DFT results

crystal  space group  experimental value  method  remark  atomic volume [Å3/atom]
MgCu2-type NdPt2  -  volume 18.98 Å³/atom (diffraction)  vdW-DF3-opt2  -  19.4
LiZnN  F-43m  volume 9.67 Å³/atom (diffraction)  PBEsol  -  9.5
V5Ge3  I4/mcm, no. 140  V5Ge3 (P63/mcm): volume 14.23 Å³/atom (diffraction)  HSE06  -  14.3
Cs2AgVS4  Fddd, no. 70  volume 30.87 Å³/atom (diffraction)  PBE0  -  32.2
Cs2CuNbSe4  Fddd, no. 70  volume 33.39 Å³/atom (293 K, diffraction)  HSEsol  -  33.1
YRh2  Fd-3m  volume 17.29 Å³/atom (diffraction)  MS2  -  17.4
Re2C  P63/mmc, no. 194  -  r2SCANh  -  11.4
CeIr2  Fd-3m, no. 227  -  r²SCAN  -  18.2
211 MAX phase V2AlC  -  -  r2SCAN0  -  11.5
KAg11V4O16  Pbca, no. 61  -  PBE+D3  -  14.3
AgNbO3  Pbcm, no. 57  volume 12.15 Å³/atom (292 K, diffraction)  HSEsol  -  11.8
α-Sr3(PO4)2  R-3m, no. 166  volume 12.76 Å³/atom (diffraction)  optB88-vdW  -  12.9
Ca5(BO3)3F  Cm  volume 12.59 Å³/atom (diffraction)  LDA  -  11.9
layered LiCoO2  R-3m, no. 166  volume 8.06 Å³/atom (diffraction)  HSE06  -  7.9
Mg2Pb  Fm-3m  volume 26.38 Å³/atom (293 K, diffraction)  r2SCAN+rVV10  -  26.3
GdVO4  I41/amd, no. 141  volume 13.86 Å³/atom (293 K, diffraction)  PBE+U  -  14.1
Ni3Sn4  C2/m, no. 12  volume 17.86 Å³/atom (diffraction)  r2SCAN+D4  -  17.6
monoclinic GeP  -  volume 20.75 Å³/atom (90 K, diffraction)  AM05  it relaxed far from the starting structure  31.6
inverse Heusler Fe2CoGa  -  Fe2CoGa (Fm-3m): volume 11.99 Å³/atom (diffraction)  PBE0  -  12.9
alpha-Na2MoO4  -  volume 13.50 Å³/atom (298 K, diffraction)  HSE06  -  13.5
CsCl-type LuIr  -  volume 18.46 Å³/atom (diffraction)  BLYP  -  19.8
low-BaSi2O5  -  volume 15.05 Å³/atom (diffraction)  HSE06  -  15.3
α-MnMoO4  -  volume 14.23 Å³/atom (diffraction)  PBE  -  14.5
fluorapatite (Ca5(PO4)3F)  -  volume 12.47 Å³/atom (diffraction)  HSE06+D3  -  12.1
Ba3V4O13  C2/c, no. 15  volume 16.68 Å³/atom (diffraction)  HSEsol  -  16.4
trigonal Mg3Sb2  -  volume 26.18 Å³/atom (diffraction)  r²SCAN  -  26.2
B20 RuGe  -  -  OFR2  -  14.2
chalcopyrite CuAlSe2  I-42d  volume 21.54 Å³/atom (diffraction)  MS2  -  21.4
BaSn2S5  Pccn  volume 25.21 Å³/atom (293 K, diffraction)  optB88-vdW  -  25.8
YCl3  C2/m  volume 31.05 Å³/atom (diffraction)  revPBE  it relaxed far from the starting structure  43.5
TaCl4  C2/m, no. 12  volume 24.57 Å³/atom (diffraction)  revTPSS  -  35.9
black orthorhombic CsPbI3  -  volume 47.46 Å³/atom (295 K, diffraction)  r2SCAN+D3  -  47.4